crystal & symmetry & case & measured & functional & remark & result \\
\hline
ordered AlP$_{0.8}$As$_{0.2}$ & Imm2 & - & - & GFN1-xTB (tight binding) & - & minimum optical phonon frequency ω$_{min}$ at the Γ point (imaginary modes negative) 75.18 cm^-1 \\
Pd$_4$Se & P$\bar{4}$2$_1$c & +1.2% axial strain in the [001] direction & - & r²SCAN & - & average DOS within approximately ±0.2 eV of the Fermi level 0.460 states/eV per atom; E$_{strained}$ − E$_{unstrained}$ 0.542 meV/atom; longitudinal stress in uniaxial tension (+) or compression (−) 0.875 GPa \\
SrHOCl & P63mc & - & - & WC & - & computed energy gap 4.9 eV \\
Sr$_4$N$_2$HBr & R$\bar{3}$m & - & - & GGA-PBEsol & doubtful & hole effective mass (harmonic mean over directions) 2.865 m₀ \\
NaMnSe$_2$ & I$\bar{4}$m2 & - & - & GGA-PBEsol & - & atomic volume 23 Å³ per atom \\
CaMg2Bi2 & P-3m1 & at 1 GPa & CaMg2Bi2 (P-3m1) at ambient pressure: volume = 29.57 Å³/atom (173 K, diffraction) & PET-OMAD-S+D3(BJ) (machine-learned potential) & - & atomic volume 27 Å³ per atom \\
Cd$_3$ZnS$_3$Te & P3m1 & - & - & Stillinger-Weber (force field) & - & G$_{Hill}$ 33.13 GPa; Hill-averaged Young's modulus 85.79 GPa; C11 121.4 GPa; C12 49.56 GPa; C13 43.12 GPa; C33 113.8 GPa \\
HfNb & P2$_1$/m & - & - & AM05 & - & atomic volume 19 Å³ per atom \\
černýite (Cu$_2$CdSnS$_4$) & - & - & a = 5.586, c = 10.83 Å (298 K), density = 4.75 g/cm³ (tetragonal, experimental) & r²SCAN & - & lattice parameter along the a axis 5.582 Å; cell parameter along the c axis 10.88 Å; ρ 4.764 g cm⁻³; mean nearest-neighbour distance 2.356 Å; average distance d$_{avg}$ from Cu to the 4 nearest atoms 2.311 Å \\
SrSWO$_6$ & P3 & - & - & GGA-PBEsol & - & minimum optical phonon frequency ω$_{min}$ at the Γ point (imaginary modes negative) 81.95 cm^-1; relative permittivity ε$_r$ (electronic contribution, averaged over directions) 3.565; orientationally averaged refractive index in the long-wavelength limit 1.888; double refraction (n$_e$ − n$_o$) -0.283 \\
LuAsS$_2$ & Cm & - & - & GGA-PBEsol & - & minimum optical phonon frequency ω$_{min}$ at the Γ point (imaginary modes negative) 54.75 cm^-1 \\
AuZn$_2$Al$_6$ & P$\bar{6}$2m & - & - & MACE-MPA-0 (machine-learned potential) & without LO-TO splitting & ω$_{max}$(Γ) 268 cm^-1 \\
NbMoCN & R3m & at 5 GPa & - & rMS-RPBEl & - & average DOS within approximately ±0.2 eV of the Fermi level 0.367 states/eV per atom; ⟨v$_F$⟩ 5.502 10⁵ m/s \\
SrPt3Tl2 & P6/mmm & - & - & optB88-vdW & - & atomic volume 22 Å³ per atom \\
Ba$_2$Ga & I4/mcm & - & - & GGA-PBEsol & - & ρ 4.658 g cm⁻³; mean nearest-neighbour distance 3.464 Å; lattice parameter along the a axis 8.021 Å; cell parameter along the c axis 7.633 Å; avg. NN distance at the Ga site (10 neighbors) 3.534 Å \\
AlPbP & P3m1 & - & - & GGA-PBEsol & - & E$_{form}$ -0.2 eV atom⁻¹ \\